{"formula": "BaSr3Cd4In4", "sg": "Pm", "xc": "r²SCAN", "remark": "without LO-TO splitting", "top zone-centre optical mode [1/cm]": 141}
{"formula": "PbNbO₃", "sg": "No. 221", "xc": "r²SCAN", "bulk modulus B [GPa]": 195}
{"formula": "ordered Al₀.₄In₀.₆N", "sg": "No. 44", "xc": "LDA", "E_form [eV atom⁻¹]": -0.7}
{"formula": "Ti₂Au₃", "sg": "No. 12", "xc": "r²SCAN", "calculated bandgap [eV]": 0.0}
{"formula": "HfRhIrSn", "sg": "No. 216", "xc": "SevenNet-0 (machine-learned potential)", "E_form [eV atom⁻¹]": -0.7}
{"formula": "AlGa₃Se₄F₄", "sg": "No. 156", "xc": "r2SCAN+D3(BJ)", "remark": "without LO-TO splitting", "top zone-centre optical mode [1/cm]": 813}
{"formula": "c-boron arsenide", "experiment": "volume 13.63 Å³/atom (diffraction)", "xc": "CHGNet 0.3.0 (machine-learned potential)", "volume per atom [Å³ per atom]": 14}
{"formula": "Y₃Ru₂Cu", "sg": "No. 123", "xc": "GGA-PBEsol", "frequency of the lowest Γ-point optical mode (negative values denote imaginary frequencies) [1/cm]": 70.23, "ρab (phonon-limited, 300 K) [μΩ·cm]": 13.93, "phonon-limited electrical resistivity ρc at room temperature [μΩ·cm]": 10.88, "electron-phonon coupling strength λ": 0.224, "300 K electron mean free path [nm]": 13.31}
{"formula": "iridium monosilicide", "sg": "No. 129", "xc": "GGA-PBEsol", "remark": "without LO-TO splitting", "top zone-centre optical mode [1/cm]": 391}
{"formula": "lanthanum fluorosulfide", "sg": "No. 187", "xc": "LDA", "E_form [eV atom⁻¹]": -3.3}
{"formula": "Sr₃SbBr₃", "sg": "No. 221", "xc": "r2SCAN+SOC", "E_form [eV atom⁻¹]": -2.1}
{"formula": "CoCuAl", "sg": "No. 129", "xc": "SCAN", "electronic density of states near the Fermi level (within about 0.2 eV) [states/eV per atom]": 0.399, "spin polarization P close to the Fermi level [%]": -27.74, "largest local magnetic moment (spin contribution) [μB]": 1.539}
{"formula": "SrCdAg₅", "sg": "No. 119", "xc": "r²SCAN", "volume per atom [Å³ per atom]": 21}
{"formula": "GaAl₄P₂N₃", "sg": "No. 5", "xc": "PET-OMAD-S (machine-learned potential)", "E_form [eV atom⁻¹]": -0.8}
{"formula": "NiCoS₂", "sg": "No. 115", "xc": "rVV10", "volume per atom [Å³ per atom]": 17}
{"formula": "anatase (titanium dioxide)", "case": "+3% shear, axes [100] and [001]", "experiment": "unstrained TiO2 (anatase, I41/amd): band gap 3.2 eV", "xc": "AM05", "calculated bandgap [eV]": 2.1}